Crystal  Symmetry  System  Theory  Remark  Computed E_g^dir [eV]  observed
Er3Al5O12 garnet  -  -  B3LYP  4f levels left out  6.78  -
tetragonal Li2PbGeS4  I-42m  using the r²SCAN-relaxed structure  an optimally tuned hybrid with spin-orbit coupling  -  2.49  -
cubic Er2CdS4  Fd-3m  -  r2SCANh  4f levels left out  2.16  band gap 1.8 eV (spinel)
Bi12GeO20  I23  on the r2SCAN structure  HISS  -  4.52  -
orthorhombic Sr2Si5N8  Pmn2_1  -  r2SCANh  -  4.48  optical gap 4.4 eV (approximate, reflection spectrum)
PbCrO4  P21/c  on the r2SCAN structure  DD-r2SCANH with spin-orbit coupling  -  3.43  band gap 2.3 eV (monazite, monoclinic P21/n, optical absorption)
rhombohedral BiI3  R-3  -  r2SCAN-L  -  2.70  smallest direct gap 1.96 eV (single crystal, spectroscopic ellipsometry)
monoclinic Na2In2GeS6  Cc  -  B3LYP  -  3.48  band gap 3.17 eV (powder, 298 K, UV-vis diffuse reflectance)
tetragonal TlSe  -  -  HSE06+D3  -  0.91  smallest direct gap 0.99 eV (in the basal plane, polarised optical measurement)
orthorhombic YF3  Pnma  -  HSE  -  10.11  -
orthorhombic Ba3ThSe7  Imm2  at the r2SCAN+rVV10 geometry  LC-ωPBE  -  6.60  -
monoclinic Tl2Hg3Te4  C2/c  -  SCAN  -  1.04  optical gap 0.9 eV (at an unstated temperature)
huanzalaite (MgWO4)  -  using the r²SCAN-relaxed structure  LAK  -  4.08  band gap 4.06 eV (wolframite, monoclinic)
monoclinic Ga4SnS7  Pc  using the r²SCAN-relaxed structure  HSE  -  3.45  band gap 3.1 eV (monoclinic)
GaSb  -  at the r2SCAN+rVV10 geometry  r2SCANh  -  0.95  band gap 0.7 eV (zincblende, 300 K)
ZnO  -  -  RPBE  -  0.80  band gap 3.4 eV (298 K)
rock-salt KBr  Fm-3m  at the r2SCAN+rVV10 geometry  DD-r2SCANH with spin-orbit coupling  -  7.53  band gap 7.5 eV (rock-salt, approximate)
paratellurite (TeO2)  -  -  PBE0  -  4.94  smallest direct gap 3.79 eV (alpha-TeO2 (paratellurite), powder, diffuse reflectance spectroscopy)
NaCl-type SmS  -  4f in valence  r2SCAN0  -  1.04  smallest direct gap 0.4 eV (black (divalent) phase, single crystal, 295 K, reflectivity with Kramers-Kronig transformation)
marcasite-type RuAs2  Pnnm  -  B3LYP  -  1.90  -
chalcopyrite ZnSnAs2  I-42d  on the r2SCAN+rVV10 structure  G₀W₀@r2SCAN, plus r2SCAN's shift by spin-orbit coupling  -  0.58  band gap 0.7 eV
triclinic Pb2V2O5(SeO3)2  P-1  using the r²SCAN-relaxed structure  an optimally tuned hybrid with spin-orbit coupling  -  4.18  -
A-type Ce2O3  -  -  r2SCANh  -  2.07  band gap 2.4 eV
cubic spinel CdCr2O4  -  -  rev-vdW-DF2  -  1.41  -
rock-salt BaSe  -  at the r2SCAN+rVV10 geometry  G₀W₀@r2SCAN  -  3.77  smallest direct gap 3.66 eV (NaCl type, single crystal, 2 K, direct gap at X point)
triclinic Ba6Al4(B6O13)(B6O14)(BO3)2  P-1  -  r2SCANh  -  6.02  -
hexagonal TbInO3  P6_3cm  using the r²SCAN-relaxed structure  PBE0  4f levels left out  4.48  -
alpha-Na2B4O7  P-1  -  HSE  -  6.42  -
monoclinic P2Se5  P2_1/c  -  PBE0  -  3.19  -
Cu2ZnGeSe4  I-4  on the r2SCAN structure  DD-RSH-CAM with spin-orbit coupling  -  1.34  band gap 1.38 eV (powder, diffuse reflectance)
monoclinic GeP  -  at the r2SCAN+rVV10 geometry  r2SCAN0  -  2.07  band gap 0.9 eV
SrTa2O6  Pnma  on the r2SCAN structure  QSGW with the vertex  -  6.29  band gap 4.4 eV (orthorhombic)